Calculated properties

- Al$_2$InSc$_3$N$_6$ (space group Cm), (001) biaxial strain, ε = -0.75%: DFT (PBEsol) (remark: without LO-TO splitting) maximum zone-center phonon frequency (no LO-TO splitting) 711 1/cm
- Al$_2$ScYN$_4$ (space group Cmmm), 8 GPa: PET-MAD-S 1.6 (machine-learned potential) volume 11 Å^3/atom
- Al5PAs4 (space group R3m): DFT (PBEsol) CBM effective mass 0.32 m_e
- HfZr2TiO8 (space group P2/m), +2% biaxial strain in the (001) plane, other dimensions held: DFT (PBEsol) calculated band gap E$_g$ 2.2 eV
- BiCu$_2$SbS$_4$ (space group P2$_1$/m), uniaxial [010] strain of +1.2%: DFT (PBE) (remark: doubtful) CBM effective mass 0.48 m_e
- cubic NbN: DFT (PBE) (remark: doubtful: it includes the strain energy of another functional's geometry) E$_f$ -1.0 eV per atom [lab value: NbN (hexagonal): formation enthalpy = -55.9 kcal/mol (298 K)]
- In$_2$NP (space group P-3m1): DFT (PBEsol) calculated band gap E$_g$ 0.0 eV
- Ti$_2$ZnCoO$_6$ (space group P1): PBE+U E$_f$ -2.7 eV per atom
- Ni4GeSi (space group Pmn21): DFT (PBEsol) maximum first-shell Ge–neighbour separation r$_{max}$ 2.681 Å
- VGaGe$_2$ (space group P6$_3$mc): DFT-LDA density of electronic states g(E) within roughly 0.2 eV on either side of the Fermi level 0.670 states/eV per atom
- ordered Si$_{0.5}$Sn$_{0.5}$ (space group Imm2), (001) biaxial strain, ε = +1.2%: DFT (PBE) maximum first-shell Si–neighbour separation r$_{max}$ 2.644 Å, perpendicular strain ε$_⊥$ along the (001) normal -0.976 %
- Hf3TiO8 (space group Immm), +1.5% uniaxial strain along [100]: DFT (PBEsol) (remark: doubtful) CBM effective mass 1.48 m_e
- In$_2$Zn$_2$O$_5$ (space group P6$_3$/mmc): PBE0@PBE calculated minimum direct band gap 3.246 eV
- PdTe2 (space group P-3m1), +2.4% biaxial strain in the (0001) plane: DFT (PBE) minimum optical phonon frequency ω$_{min}$ at the Γ point (imaginary modes negative) 68.21 1/cm
- β-SiBr$_4$, uniaxial [001] strain of +1.5%: rev-vdW-DF2 volume 33 Å^3/atom [lab value: unstrained SiBr4 (P21/c): volume = 33.91 Å³/atom (147 K, diffraction)]
- NbS2 (space group P42/mnm): PET-OMAD-S (machine-learned potential) volume 20 Å^3/atom